Simulation summary

Ti$_4$NbWAl$_6$ (C2/m, #12) by HISS => V/N 16 Å³/atom
FePb$_2$ (P4$_2$/mnm, #136) by SevenNet-0 (machine-learned potential) (remark: not the ground state) => V/N 24 Å³/atom
V2S5 (C2/c) by r²SCAN => V/N 18 Å³/atom
Ba$_3$MoO$_6$ (C2/m, #12) by MACE-MPA-0 (machine-learned potential) => V/N 18 Å³/atom
cubic TiAl$_3$, -0.5% uniaxial strain along [110] by GGA-PBEsol => V/N 15 Å³/atom
Ca$_2$Au (Cmce, #64) by r²SCAN => V/N 34 Å³/atom
CeCo2P2 (I4/mmm, no. 139) by r²SCAN (remark: doubtful) => V/N 14 Å³/atom
Rb$_2$CaPbO$_4$ (P2/m, #10) by optB88-vdW => V/N 17 Å³/atom
In3N2As (P3m1) by HSE => V/N 19 Å³/atom
TiOsP (P-62m) by r²SCAN => V/N 14 Å³/atom
Zr$_3$Sc$_3$Ru$_2$Pd$_4$ (I4/mmm, #139), +1.6% biaxial strain in the (110) plane by SevenNet-l3i5 (machine-learned potential) => V/N 18 Å³/atom
ordered FrBa$_{0.5}$Sr$_{0.5}$F$_3$ (Fm$\bar{3}$m, #225), -1% biaxial strain in the (111) plane by r²SCAN => V/N 24 Å³/atom
ordered Ge$_{0.5}$Sn$_{0.5}$S$_{0.5}$Te$_{0.5}$ (C2/m, #12) by r²SCAN => V/N 26 Å³/atom
ordered In$_{0.25}$Ga$_{0.75}$Sb$_{0.5}$As$_{0.5}$ (R3m, #160) by GGA-PBEsol => V/N 27 Å³/atom
omega-Nb (P6/mmm, #191), +3% uniaxial strain along [1-100] by WC => V/N 18 Å³/atom [observed: unstrained Nb (Im-3m): volume 18.07 Å³/atom (diffraction)]
TaAu2 (I4/mmm) by r²SCAN => V/N 17 Å³/atom